Q: What does HSE06@PBE give for In2GaAlO6 in Cm (-3.6% biaxial strain in the (100) plane)?
A: The calculated electronic band gap is 3.40 eV.

Q: What does r2SCAN+D3(BJ) give for As3 Ga2 In1 in Imm2 (uniaxially strained by +1.5% along [001])?
A: The calculated electronic band gap is 0.15 eV.

Task: estimate the revTPSS result for ordered In₀.₇₅Ga₀.₂₅Sb₀.₂₅As₀.₇₅ in R3m.
Answer: calculated electronic band gap 0.00 eV

Q: What does PBEsol give for Ag1 Au1 Zn6 in R3̄m (under an applied pressure of 5 GPa)?
A: The calculated electronic band gap is 0.00 eV.

In experiments on SnO (P4/nmm) at ambient pressure, the band gap is 0.7 eV (indirect, approximate).
Task: estimate the HSE06 result for stannous oxide in Pmn2₁ (under an applied pressure of 1 GPa).
Answer: calculated electronic band gap 2.07 eV

Task: estimate the PBE result for cubic potassium hexabromostannate(IV) ((001) biaxial strain, ε = +0.75%).
Answer: calculated electronic band gap 1.12 eV

Task: estimate the HSE06@PBE result for ZrGeSi4N8 in Pm.
Answer: calculated electronic band gap 3.89 eV

Q: What does PBE give for Li4Cl3Br in C2/m (+1.5% biaxial strain in the (001) plane)?
A: The calculated electronic band gap is 5.57 eV.

Task: estimate the HSE06@PBE result for Ge2 Hf1 O8 Si1 in Cmmm (uniaxially strained by +1.2% along [010]).
Answer: calculated electronic band gap 4.15 eV

When unstrained AlSb (F-43m) is measured, the band gap is 1.6 eV.
Task: estimate the HSE06@PBE result for wurtzite aluminium antimonide ((112̄0) biaxial strain, ε = +2.4%).
Answer: calculated electronic band gap 1.40 eV

Experimentally, Cd0.5Zn0.5S0.5Se0.5 (wurtzite, P63mc) has a band gap of 2.43 eV (film, 300 K, optical transmission).
Task: estimate the PBE+D3(BJ) result for ordered Cd₀.₅Zn₀.₅S₀.₅Se₀.₅ in P3m1 ((0001) biaxial strain, ε = +1.2%).
Answer: calculated electronic band gap 1.22 eV

Q: What does PBEsol give for InGaAl3P5 in Imm2 (+2.4% biaxial strain in the (010) plane)?
A: The calculated electronic band gap is 1.10 eV.